{"compound": "CaO4Cl2", "system": "neutral Ca vacancy in a sheet, 28-atom cell", "method": "DFT (r2SCAN)", "net spin moment of the cell [μB]": 2, "largest spin moment on one atom [μB]": 0.078}
{"compound": "Mo3W2Nb", "space_group": "Cmmm", "system": "(010) facet, 19.0 Å thick film", "method": "PET-MAD-S 1.6 (machine-learned potential)", "surface energy [J/m²]": 3.8}
{"compound": "Li2RhGa", "space_group": "F-43m", "method": "DFT (r2SCAN)", "lattice constant a [Å]": 5.937, "lab value": "a = 6.032 Å"}
{"compound": "Zn2Ni3Mn", "space_group": "P-3m1", "system": "(10-10) facet, 10.4 Å thick film", "method": "DFT-PBEsol", "surface energy [J/m²]": 2.1}
{"compound": "Pt13Ag3", "space_group": "P-6m2", "system": "neutral Pt vacancy (next to 2 Ag and 10 Pt), 48-atom cell", "method": "DFT (r2SCAN)", "mean outward shift of the defect site's first shell of neighbours [Å]": -0.056, "largest shift of a host atom [Å]": 0.119}
{"compound": "Ir3Mg2Sb", "system": "slab cut parallel to the (10-10) plane, ≈8-Å-thick layer with the outermost Mg substituted by In, indices in the ordered crystal's lattice basis", "method": "DFT-PBEsol", "density of states within about 0.2 eV of the Fermi level [states/eV per atom]": 0.380}
{"compound": "GaIn2Te2Se", "space_group": "Imm2", "system": "(100) facet, 6.3 Å thick film", "method": "DFT-PBEsol", "work function [eV]": 4.6}
{"compound": "NbZrO4", "space_group": "C2/m", "system": "(001) facet, 19.2 Å thick film", "method": "DFT (r2SCAN)", "remark": "doubtful: a missing or small moment may come from starting with too little spin, or none", "work function [eV]": 2.4}
{"compound": "alpha-SnO", "space_group": "P4/nmm", "system": "Lu replacing Sn (LuSn), 1/16 substitution", "method": "DFT-PBEsol", "density of states within about 0.4 eV of the Fermi level [states/eV per atom]": 0.113}
{"compound": "Ba3Ru2NiO9", "space_group": "P-3m1", "method": "DFT-PBEsol", "remark": "not the ground state", "spin polarisation near the Fermi level [%]": 2.73, "largest spin moment on one atom [μB]": 1.599}
{"compound": "Al2Cu3Au2", "space_group": "C2/m", "system": "(001) facet, 12.6 Å thick film", "method": "hybrid DFT (HSE06)", "density of states within about 0.2 eV of the Fermi level [states/eV per atom]": 0.320}
{"compound": "ZnCdS2", "space_group": "Pmm2", "method": "DFT (r2SCAN)", "lattice constant a [Å]": 3.960, "lattice constant b [Å]": 12.09, "lattice constant c [Å]": 5.590}
{"compound": "FeSeO4", "space_group": "Pmn2_1", "method": "DFT-PBEsol", "remark": "not the ground state", "volume [Å³ per atom]": 12}
{"compound": "PbCa4Te5", "space_group": "I4/mmm", "system": "(110) facet, 9.5 Å thick film", "method": "vdW-DF3-opt2", "remark": "doubtful: it includes the strain energy of another functional's geometry", "surface energy [J/m²]": 0.4}
{"compound": "ReMo2S5Te", "space_group": "Cm", "method": "r2SCAN+D3(BJ)", "mean spacing of the layers [Å]": 6.349}
{"compound": "SiGe7", "space_group": "Cm", "method": "DFT (LDA)", "theoretical band gap [eV]": 0.0}
{"compound": "AgScTe2", "space_group": "R3m", "system": "(11-20) facet, 6.3 Å thick film", "method": "DFT (r2SCAN)", "ionization potential [eV]": 5.4}
{"compound": "InCu3Ag", "space_group": "P-1", "system": "(001) facet, 12.1 Å thick film", "method": "N12", "remark": "doubtful: it includes the strain energy of another functional's geometry", "surface energy [J/m²]": 1.0}
{"compound": "In2PtSc", "space_group": "I4/mmm", "system": "(100) facet, 6.7 Å thick film", "method": "DFT (r2SCAN)", "remark": "doubtful", "density of states within about 0.2 eV of the Fermi level [states/eV per atom]": 0.712}
{"compound": "Zn4AgCa", "space_group": "F-43m", "system": "neutral Zn vacancy (VZn), vs. pure elements, 24 atoms/cell", "method": "hybrid DFT (HSE06)", "remark": "doubtful: it includes the strain energy of another functional's geometry", "formation energy [eV]": 0.1}
{"compound": "InSc3Y2N6", "space_group": "Pmm2", "system": "neutral Y vacancy (VY) (site 1 of 2), vs. pure elements, 24 atoms/cell", "method": "DFT-PBEsol", "remark": "doubtful", "formation energy [eV]": 9.3}
{"compound": "NbMoCr2N2", "space_group": "P4mm", "system": "neutral Nb-on-Cr antisite (site 2 of 2), 24-atom cell, from the pure elements", "method": "LAK", "remark": "doubtful: it includes the strain energy of another functional's geometry", "formation energy [eV]": 0.2}
{"compound": "PuH3", "space_group": "P63/mmc", "system": "La substituting for Pu, 1 in 6", "method": "DFT (LDA)", "density of states within about 0.4 eV of the Fermi level [states/eV per atom]": 1.205, "spin polarisation near the Fermi level [%]": 95.53, "net spin moment of the cell [μB]": 24.54, "largest spin moment on one atom [μB]": 3.927}
{"compound": "WCrV4", "space_group": "P2/m", "method": "SevenNet-l3i5 (machine-learned potential)", "bulk modulus [GPa]": 223}